* Ni6Fe(11-20) slab (No. 148), 9.8 Å film: r²SCAN net spin moment 1.07 μB per atom
* V4WRu (P4/mmm): HSE DOS within ~0.2 eV of E_F 0.504 states/eV per atom
* monoclinic V6C5(110) slab (No. 12), 8.4 Å film: r²SCAN mean nearest-neighbour (NN) spacing 1.928 Å, film thickness measured between the outermost atomic centers 7.383 Å, shortest interatomic contact 1.882 Å
* K4H2ClBr (No. 10): HSE calculated largest gap near E_F 4.633 eV, calculated E_LUMO − E_HOMO 4.633 eV
* Ni4Ir (No. 87): HSE net spin moment 0.85 μB per atom
* Cr2Ta2C3 (C2/m), (001) surface, 9.7 Å film: HSE calculated band gap 0.00 eV
* GaAg2SrGe (No. 107), neutral silver monovacancy, 25-atom cell, from the pure elements: r²SCAN formation enthalpy 0.92 eV
* AuPt5Ca8 (No. 82), scandium-for-calcium substitution (3-fold site), 1 in 16: GGA-PBEsol DOS within ~0.4 eV of E_F 0.414 states/eV per atom
* CdAt2 (No. 164), freestanding sheet, 1 layer: HSE06+D3 mean nearest-neighbour (NN) spacing 3.090 Å, thickness t measured between outermost atomic centres 3.569 Å, a 4.368 Å
* MnIr5 (Cmmm), (010) surface, 11.4 Å film: HSE (remark: doubtful) work function Φ 5.34 eV
* Au2Ca5 (No. 2): r²SCAN a 6.907 Å, unit-cell parameter b 7.728 Å, unit-cell edge length c 9.060 Å
* Ta4Zn3CaN4O8 (No. 111): MACE-MPA-0+D3(BJ) (machine-learned potential) maximum zone-centre vibrational frequency of the computational cell 965.7 cm^-1
* ZrAl2PbO6 (No. 146), neutral antisite zirconium on the lead sublattice, 70-atom cell, from the pure elements: LDA (remark: doubtful: it includes the strain energy of another functional's geometry) formation enthalpy -0.98 eV
* Al3Cu2Ag2 (No. 160), neutral silver monovacancy (next to 9 Ag and 3 Cu), 28-atom cell: r2SCAN+SOC DOS within ~0.4 eV of E_F 0.278 states/eV per atom
* Rb2O(11-20) slab (No. 166), 6.3 Å film: MGGAC (remark: doubtful: the cells may differ in a second way, such as a distortion that only some of them made, so their differences needn't come from the stated change) E_vac − E_CBM 1.11 eV
* Cd6Hg12Zn3Te19I2 (Cm), close pair: PET-MAD-S 1.6+D3(BJ) (machine-learned potential) (remark: doubtful: the cells may differ in a second way, such as a distortion that only some of them made, so their differences needn't come from the stated change) defect–defect interaction energy (negative if attractive) 0.568 eV
* Ni2PdCo(11-20) slab (No. 156), 6.4 Å film: r²SCAN surface energy γ 1.91 J/m²
* CuAg2 (No. 156): HSEsol DOS within ~0.4 eV of E_F 0.221 states/eV per atom
* TiNb2Ta2C5 (No. 160), neutral antisite tantalum on the niobium sublattice (site 1 of 2), 40-atom cell, from the pure elements: HSE (remark: doubtful: it includes the strain energy of another functional's geometry) formation enthalpy -0.12 eV
* ZnLiNaSe2(110) slab (No. 12), 7.6 Å film: HISS calculated minimum direct band gap 3.597 eV
* Cu3NiCo4 (No. 166): BLYP DOS within ~0.4 eV of E_F 1.115 states/eV per atom, spin polarisation in the vicinity of the Fermi level -66.31 %, largest local magnetic moment (spin contribution) 1.563 μB
* Rh3IrMg4 (No. 166), cadmium-for-magnesium substitution (next to 3 Ir and 5 Rh), 1 in 16: HSE12s DOS within ~0.4 eV of E_F 0.363 states/eV per atom
* Mg3SbAs5 (No. 9): r²SCAN average distance from Sb to its 7 nearest neighbors 2.987 Å, average distance from As to its 7 nearest neighbors 2.941 Å
* GaSe (P-6m2), Bi substituting for Ga (site 1 of 2), 1 in 16: LDA calculated largest gap near E_F 0.695 eV, calculated E_LUMO − E_HOMO 0.695 eV; vs measured: undoped GaSe (P-6m2): band gap 2.03 eV (300 K, quoted from Bube 1960)
* Sc3Zn9Al2 (C2/m), neutral Zn vacancy (5-fold site), 28-atom cell: r²SCAN average displacement of first-nearest-neighbor atoms away from the defect site -0.185 Å, greatest distance moved by any host atom 0.329 Å
* Zn4Ca4As3PH4 (No. 8): HSE calculated band gap 1.67 eV
* Hg2CdS2Se (No. 5): HSE06+D3(BJ) calculated largest gap near E_F 1.736 eV, calculated E_LUMO − E_HOMO 1.736 eV
* orthorhombic antiperovskite Ba3SiO, nitrogen-for-oxygen substitution, 1 in 8: AK13 calculated largest gap near E_F 1.053 eV, calculated E_LUMO − E_HOMO 0.000 eV; vs measured: undoped Ba3SiO (orthorhombic inverse perovskite, Pnma): band gap 0.62 eV (ceramic, 300 K, diffuse reflectance)
* rhombohedral double perovskite TaBiBa2O6, niobium-for-barium substitution, 1 in 6: HSE substitution energy E_sub 3.26 eV
* AlGaS3 (No. 155), neutral aluminum monovacancy, 70-atom cell: LDA (remark: doubtful: the moment doesn't fit the electron count, so bands are partly filled on this k-mesh) calculated largest gap near E_F 1.135 eV, calculated E_LUMO − E_HOMO 0.000 eV
* Sn2Zn2LaMg2 (No. 166): GGA-PBEsol bulk modulus B 57 GPa
* MoWS3Se (No. 8), freestanding sheet, 3 layers: rVV10 cleaving energy 0.49 J/m²